{"compound": "ε-TiO", "system": "Ti-site Cr (Cr_Ti) (3-fold site), 1-in-18 replacement", "method": "DFT (r2SCAN)", "substitutional energy [eV]": 2.72}
{"compound": "Sr4PdAu3Zn4 intermetallic", "space_group": "Pm", "method": "hybrid DFT (HSE06)", "density of states N(E) averaged over approximately EF ± 0.4 eV [states/eV per atom]": 0.467, "excess enthalpy over a mechanical mixture of Pnma SrPdZn and Pnma SrAuZn [meV/atom]": 2.405}
{"compound": "MgSc3N (magnesium scandium nitride)", "space_group": "Pm-3m", "system": "neutral Mg vacancy (V_Mg), 35-atom simulation cell", "method": "DFT (LDA)", "density of states N(E) averaged over approximately EF ± 0.4 eV [states/eV per atom]": 0.905}
{"compound": "ordered Mg0.25Zn0.75O", "space_group": "P2_1/m", "method": "DFT (r2SCAN)", "computed smallest valence-to-conduction band gap at the same k-point [eV]": 2.335, "experiment": "Mg0.25Zn0.75O (alloy, wurtzite, P63mc): band gap 3.8 eV (film, 300 K, optical absorption)"}
{"compound": "NbPd7 intermetallic", "space_group": "I4/mmm", "system": "(100)-oriented surface, 5.9 Å slab", "method": "vdW-DF3-opt1", "remark": "doubtful: it includes the strain energy of another functional's geometry", "E_surf [J/m2]": 2.19}
{"compound": "In6AlGaPtO8", "space_group": "F-43m", "method": "hybrid DFT (HSE06)", "bulk modulus [GPa]": 146}
{"compound": "In3SeF7", "space_group": "P3m1", "system": "ultrathin sheet, 1-layer", "method": "HISS", "computed smallest valence-to-conduction band gap at the same k-point [eV]": 4.941}
{"compound": "YHOS", "space_group": "P2_1/m", "method": "DD-r2SCANH", "computed band gap [eV]": 4.36}
{"compound": "Nb2Ta3Al intermetallic", "space_group": "R-3m", "method": "hybrid DFT (HSE06)", "density of states N(E) averaged over approximately EF ± 0.4 eV [states/eV per atom]": 0.721}
{"compound": "Hf2ReS3Se2Te", "space_group": "Cm", "method": "vdW-DF2", "density of states N(E) averaged over approximately EF ± 0.4 eV [states/eV per atom]": 0.249}
{"compound": "ordered Zr0.5Ti0.5Mn2", "system": "thin (10-10)-oriented layer, thickness: approx. 12 Å", "method": "hybrid DFT (HSE06)", "computed band gap [eV]": 0.00}
{"compound": "ordered In0.5Al0.5Se0.875S0.125", "space_group": "Pm", "method": "hybrid DFT (HSE06)", "electron effective mass m* [m_e]": 0.27}
{"compound": "CrTaC2", "space_group": "P4/mmm", "system": "(110) surface, 6.5 Å film", "method": "HISS", "density of states N(E) averaged over approximately EF ± 0.2 eV [states/eV per atom]": 0.175, "electron spin polarization in an energy window around EF [%]": 47.17, "largest single-site spin moment (m_max) [Bohr magnetons]": 2.612}
{"compound": "YRhZnCd3 intermetallic", "space_group": "R3m", "method": "PBEsol+DMFT", "largest paramagnetic-state d-shell local moment at long times [Bohr magnetons]": 0.000, "maximum instantaneous local moment of a d shell [Bohr magnetons]": 1.117}
{"compound": "Na3NbSe4 (sodium niobium selenide)", "space_group": "I-43m", "method": "hybrid DFT (HSE06)", "computed band gap [eV]": 2.08}
{"compound": "Ti2Sn intermetallic", "space_group": "I4/mmm", "system": "(001)-oriented surface, 18.0 Å slab", "method": "vdW-DF2", "remark": "doubtful: it includes the strain energy of another functional's geometry", "E_surf [J/m2]": 2.56}
{"compound": "NbGa", "space_group": "I41/amd", "system": "(001) surface, 9.8 Å film", "method": "r2SCAN+D3(BJ)-ATM", "computed band gap [eV]": 0.00}
{"compound": "LiCaCoH6 (lithium calcium cobalt hydride)", "space_group": "F-43m", "system": "(110)-oriented surface, 9.4 Å slab", "method": "DFT (LDA)", "remark": "doubtful: it includes the strain energy of another functional's geometry", "E_surf [J/m2]": 0.70}
{"compound": "Zr3Pt3AlGa2 intermetallic", "space_group": "Amm2", "method": "PET-OMAD-S (machine-learned potential)", "θD from the mean sound velocity [K]": 295.0}
{"compound": "Ca2C2At", "space_group": "C2/c", "system": "(010)-oriented surface, 8.5 Å slab", "method": "DFT (PBEsol)", "E_surf [J/m2]": 0.69}
{"compound": "VIr3In2 intermetallic", "space_group": "P4/mmm", "method": "DFT (r2SCAN)", "remark": "doubtful: it includes the strain energy of another functional's geometry", "E_f [eV atom⁻¹]": -0.29}
{"compound": "MgCd2Cl6 (magnesium cadmium chloride)", "system": "ultrathin sheet", "method": "r2SCAN+D4", "CBM depth below vacuum [eV]": 3.50}
{"compound": "Hf3Se4", "space_group": "C2/m", "system": "(010) surface, 8.9 Å film", "method": "SCAN+rVV10", "density of states N(E) averaged over approximately EF ± 0.2 eV [states/eV per atom]": 0.528}
{"compound": "Sc5Ir4In intermetallic", "space_group": "P4/mmm", "system": "(110)-oriented surface, 6.6 Å slab", "method": "vdW-DF2", "work function φ [eV]": 4.21}
{"compound": "Ta2WVS8 (tantalum tungsten vanadium sulfide)", "space_group": "P3m1", "system": "S-site P (P_S) (site 6 of 8), 1-in-24 replacement", "method": "SevenNet-0 (machine-learned potential)", "remark": "doubtful: it includes the strain energy of another functional's geometry", "substitutional energy [eV]": 0.86}
{"compound": "Pd9AgSn2 intermetallic", "space_group": "P4/mmm", "system": "neutral Sn vacancy (V_Sn), vs. pure elements, 24 atoms/cell", "method": "r2SCAN+SOC", "remark": "doubtful: it includes the strain energy of another functional's geometry", "E_f [eV]": 3.30}
{"compound": "Zn3Al4Ga intermetallic", "space_group": "R-3m", "method": "HISS", "remark": "doubtful: the k-mesh, or the interpolation on it, may be too coarse", "C44 [GPa]": 54.95}
{"compound": "ordered W0.5Mo0.5", "space_group": "Cmme", "method": "DFT (PBEsol)", "density of states N(E) averaged over approximately EF ± 0.2 eV [states/eV per atom]": 0.546, "mean carrier speed at the Fermi energy [10⁵ m/s]": 7.132}
{"compound": "Rh5Cu", "space_group": "C2/m", "method": "HISS", "density of states N(E) averaged over approximately EF ± 0.2 eV [states/eV per atom]": 0.803}
{"compound": "Pb3CdSn2Te6 (lead cadmium tin telluride)", "space_group": "Pm", "system": "neutral Te vacancy (V_Te) (next to 2 Cd, 2 Pb and 2 Sn), 24-atom simulation cell", "method": "DFT (PBEsol)", "density of states N(E) averaged over approximately EF ± 0.4 eV [states/eV per atom]": 0.209}
{"compound": "Zr5Ga4 intermetallic", "space_group": "P6_3/mcm", "method": "HSEsol", "density of states N(E) averaged over approximately EF ± 0.4 eV [states/eV per atom]": 0.674}
{"compound": "Zr5P2Se4", "space_group": "C2/m", "system": "neutral P-on-Se antisite (P_Se) (6-fold site), vs. pure elements, 33 atoms/cell", "method": "PET-OMat-S (machine-learned potential)", "remark": "doubtful: it includes the strain energy of another functional's geometry", "E_f [eV]": -0.24}